Calculated properties

| formula | space group | case | theory | atomic volume [Å^3/atom] | experimental value |
|---|---|---|---|---|---|
| Mg2SnGeO6 | R3 | -2% biaxial strain in the (11-20) plane | GGA-PBE | 10.4 | - |
| Ba2HfRuO6 | Fm-3m | +1.5% uniaxial strain along [001] | MACE-MPA-0 (machine-learned potential) | 14.2 | - |
| ordered Cd0.6Hg0.4Te | R3m | at 1 GPa | PET-OMat-S (machine-learned potential) | 35.6 | - |
| AlN | P-6m2 | started as P-6m2 | r2SCAN+rVV10 | 11.9 | AlN (P63mc): volume = 10.43 Å³/atom (diffraction) |